DFT (r2SCAN) run on Ti4RuAlC2 in #187, on the lattice of Zr4RuAlC2 finished: electronic DOS in a window of about ±0.2 eV centered on the Fermi energy = 0.690 states/eV per atom
r2SCAN+rVV10 run on 1T-hafnium disulfide finished: calculated energy band gap = 1.35 eV; vs observed: band gap 1.96 eV (1T octahedral layered)